Crystal  Symmetry  Case  experiment  Theory  Result
ferroelectric LiTaO3  R3c  -  a = 5.152, c = 13.778 Å (stoichiometric composition), density = 7.45 g/cm³ (3m, single crystal)  DFT-HSE06  lattice constant a 5.140 Å; lattice constant c 13.78 Å; density 7.452 g/cm³; mean distance to the nearest neighbour 1.938 Å; shortest distance from O to its first shell of neighbours 1.912 Å; longest distance from O to its first shell of neighbours 2.283 Å
monoclinic ordered Al₀.₅Ga₀.₅Te  Cm, #8  -  -  HSE06+D3  lattice constant a 7.085 Å; lattice constant b 12.27 Å; lattice constant c 8.965 Å; density 4.664 g/cm³; mean distance to the nearest neighbour 2.564 Å; β of the conventional cell 105.3 °
Au3Cu  Pm-3m  +2% biaxial strain in the (111) plane  unstrained Au3Cu (Pm-3m): a = 3.98 Å (diffraction)  DFT-r2SCAN  lattice constant a 4.034 Å; density 16.58 g/cm³; mean distance to the nearest neighbour 2.809 Å; shortest distance from Cu to its first shell of neighbours 2.809 Å; longest distance from Cu to its first shell of neighbours 2.895 Å; strain normal to the (111) plane -2.552 %
zeta-V₄C₃  -  -  a = 2.917, c = 27.83 Å (ζ, single crystal, hexagonal cell, carbon-deficient)  DFT-r2SCAN  lattice constant a 2.908 Å; lattice constant c 27.86 Å; density 5.854 g/cm³; mean distance to the nearest neighbour 2.028 Å
rhombohedral Pb₃Cd₂S₅  R-3m, #166  -  -  DFT-HSE06  lattice constant a 4.072 Å; lattice constant c 49.89 Å; density 7.000 g/cm³; mean distance to the nearest neighbour 2.844 Å
H4CuO2Cl2  Pmna  -  a = 8.04, b = 3.724, c = 7.359 Å (100 K, diffraction, on the paper's own axes), density = 2.53 g/cm³  r2SCAN+D3(BJ)  lattice constant a 7.927 Å; lattice constant b 3.703 Å; lattice constant c 7.226 Å; density 2.669 g/cm³; mean distance to the nearest neighbour 1.339 Å; shortest distance from Cl to its first shell of neighbours 2.125 Å
MnP-type ZrTe  -  -  a = 7.391, b = 3.772, c = 6.943 Å (293 K, diffraction, on the paper's own axes)  DFT-r2SCAN  lattice constant a 7.437 Å; lattice constant b 3.811 Å; lattice constant c 6.996 Å; density 7.331 g/cm³; mean distance to the nearest neighbour 2.885 Å; shortest distance from Te to its first shell of neighbours 2.885 Å
hexagonal Ba₆AlBiSb  P-6, #174  -  -  DFT-r2SCAN  lattice constant a 9.205 Å; lattice constant c 5.372 Å; density 4.978 g/cm³; mean distance to the nearest neighbour 3.607 Å
tetragonal TmMn₂Ge₂  I4/mmm, #139  -  a = 3.954, c = 10.823 Å (polycrystal, 300 K, powder X-ray diffraction)  DFT-PBEsol  lattice constant a 3.881 Å; lattice constant c 10.69 Å; density 8.750 g/cm³; mean distance to the nearest neighbour 2.518 Å; shortest distance from Mn to its first shell of neighbours 2.391 Å; longest distance from Mn to its first shell of neighbours 2.391 Å
orthorhombic Cd₂LaNi  Cmcm, #63  -0.75% uniaxial deformation along [010]  Cd2LaNi (Cmcm): a = 4.272, b = 9.948, c = 8.165 Å (X-ray powder and single-crystal diffraction, on the paper's own axes)  DFT-r2SCAN  lattice constant a 4.326 Å; lattice constant b 9.732 Å; lattice constant c 8.194 Å; density 8.133 g/cm³; mean distance to the nearest neighbour 2.702 Å; shortest distance from Cd to its first shell of neighbours 2.777 Å
monoclinic ordered CdTe₀.₅S₀.₂₅Se₀.₂₅  Cm, #8  -  -  DFT-PBEsol  lattice constant a 16.27 Å; lattice constant b 4.413 Å; lattice constant c 7.603 Å; density 5.613 g/cm³; mean distance to the nearest neighbour 2.634 Å; β of the conventional cell 117.8 °
LaInHgS3  Cmcm  -  -  DFT-r2SCAN  lattice constant a 4.278 Å; lattice constant b 14.79 Å; lattice constant c 10.76 Å; density 5.369 g/cm³; mean distance to the nearest neighbour 2.591 Å; shortest distance from In to its first shell of neighbours 2.768 Å
ilmenite-type MgGeO3  R-3  -1.5% uniaxial strain along [1-100]  unstrained MgGeO3 (ilmenite, R-3): a = 4.932, c = 13.723 Å (40 K, X-ray powder diffraction), density = 4.97 g/cm³  DFT-HSE06  lattice constant a 4.887 Å; lattice constant c 13.78 Å; density 5.015 g/cm³; mean distance to the nearest neighbour 1.884 Å; shortest distance from O to its first shell of neighbours 1.848 Å; longest distance from O to its first shell of neighbours 2.184 Å
orthorhombic Fe₂CoPt₂Ni₃  Pmmm, #47  -1.5% uniaxial deformation along [100]  -  DFT-PBEsol  lattice constant a 3.548 Å; lattice constant b 3.683 Å; lattice constant c 7.275 Å; density 12.87 g/cm³; mean distance to the nearest neighbour 2.538 Å; shortest distance from Pt to its first shell of neighbours 2.539 Å
cubic CsH  Pm-3m, #221  (111) in-plane biaxial strain of +3%  unstrained CsH (Pm-3m): a = 3.82 Å (powder, 100 K); unstrained CsH (cubic, Fm-3m): density = 3.42 g/cm³ (298 K)  DFT-PBEsol  lattice constant a 3.781 Å; density 4.121 g/cm³; mean distance to the nearest neighbour 3.166 Å; shortest distance from H to its first shell of neighbours 3.166 Å; longest distance from H to its first shell of neighbours 3.310 Å; strain normal to the (111) plane -2.008 %
trigonal Fe₇Co₂  P-3m1, #164  (0001) in-plane biaxial strain of +1.5%  -  DFT-PBEsol  lattice constant a 4.022 Å; lattice constant c 7.214 Å; density 8.359 g/cm³; mean distance to the nearest neighbour 2.394 Å; shortest distance from Co to its first shell of neighbours 2.390 Å; longest distance from Co to its first shell of neighbours 2.457 Å
trigonal Ba₃NiNb₂O₉  P-3m1, #164  -0.75% uniaxial deformation along [11-20]  unstrained Ba3NiNb2O9 (1:2 ordered hexagonal perovskite, P-3m1): density = 6.554 g/cm³ (theoretical density from lattice parameters); unstrained Ba3NiNb2O9 (P-3m1): a = 5.755, c = 7.065 Å (2 K, neutron powder diffraction)  DFT-r2SCAN  lattice constant a 5.758 Å; lattice constant c 7.086 Å; density 6.566 g/cm³; mean distance to the nearest neighbour 2.156 Å; shortest distance from Ba to its first shell of neighbours 2.858 Å; longest distance from Ba to its first shell of neighbours 2.903 Å
cubic ordered RbMg₀.₅Hg₀.₅F₃  Fm-3m, #225  -  -  DFT-PBEsol  lattice constant a 8.571 Å; density 5.379 g/cm³; mean distance to the nearest neighbour 2.232 Å
triclinic MnCoPd₂Ni₈  P-1, #2  -  -  DFT-r2SCAN  lattice constant a 5.156 Å; lattice constant b 5.598 Å; lattice constant c 5.731 Å; density 9.459 g/cm³; mean distance to the nearest neighbour 2.467 Å; shortest distance from Pd to its first shell of neighbours 2.542 Å
monoclinic Ba₂SiSe₂S₂  P2₁/m, #11  -  -  DFT-HSE06  lattice constant a 6.711 Å; lattice constant b 7.045 Å; lattice constant c 9.091 Å; density 4.286 g/cm³; mean distance to the nearest neighbour 2.462 Å; β of the conventional cell 108.9 °
BaMgSeSO8  R3  at 2.5 GPa  -  DFT-HSE06  lattice constant a 4.927 Å; lattice constant c 22.02 Å; density 4.312 g/cm³; mean distance to the nearest neighbour 1.703 Å; shortest distance from Se to its first shell of neighbours 1.632 Å; longest distance from Se to its first shell of neighbours 1.647 Å
monoclinic Ag₉Cu  C2/m, #12  -  -  DFT-r2SCAN  lattice constant a 20.28 Å; lattice constant b 2.865 Å; lattice constant c 5.831 Å; density 10.24 g/cm³; mean distance to the nearest neighbour 2.816 Å; β of the conventional cell 98.30 °
CoCu2Al4  C2/m  -  -  DFT-r2SCAN  lattice constant a 8.335 Å; lattice constant b 2.774 Å; lattice constant c 8.011 Å; density 5.277 g/cm³; mean distance to the nearest neighbour 2.526 Å; β of the conventional cell 93.11 °
monoclinic ordered In₀.₄Al₀.₆P₀.₈Sb₀.₂  Cm, #8  -  -  DFT-r2SCAN  lattice constant a 13.43 Å; lattice constant b 4.089 Å; lattice constant c 9.983 Å; density 3.854 g/cm³; mean distance to the nearest neighbour 2.431 Å; β of the conventional cell 119.0 °